Computed values

Q: What does r²SCAN+rVV10 give for NiPtS<sub>2</sub>Br<sub>2</sub> (P-3m1)?
A: The volume is 21 Å³/atom.

Q: What does r²SCAN give for LiVRhIn (F-43m)?
A: The volume is 15 Å³/atom.

Q: What does r²SCAN give for V<sub>3</sub>O<sub>8</sub> (Cmmm)?
A: The volume is 12 Å³/atom.
In the lab, V3O8 (C2/m) shows a volume of 12.51 Å³/atom (diffraction).

Q: What does r²SCAN give for WNiB<sub>2</sub> (Pnma)?
A: The volume is 9 Å³/atom.

Q: What does r²SCAN give for kesterite-type copper zinc silicon selenide?
A: The volume is 21 Å³/atom.

Task: estimate the r²SCAN result for scandium monobismuthide (ScBi) (P6<sub>3</sub>/mmc).
Answer: volume 28 Å³/atom

Task: estimate the r²SCAN+rVV10 result for LiIn<sub>3</sub>GaP<sub>3</sub>TeS (Imm2).
Answer: volume 25 Å³/atom

Q: What does r²SCAN give for Ni<sub>2</sub>FeS<sub>3</sub> (Pnma)?
A: The volume is 14 Å³/atom.

Task: estimate the r²SCAN result for HfNbN<sub>2</sub> (P6<sub>3</sub>/mmc).
Answer: volume 11 Å³/atom

Q: What does r²SCAN+rVV10 give for HgZn<sub>2</sub> (Cmcm)?
A: The volume is 17 Å³/atom.

Q: What does r²SCAN give for TiB2O5 (P21/c)?
A: The volume is 8 Å³/atom.

Q: What does r²SCAN give for Sc<sub>8</sub>Bi<sub>7</sub>Se (Fm-3m)?
A: The volume is 26 Å³/atom.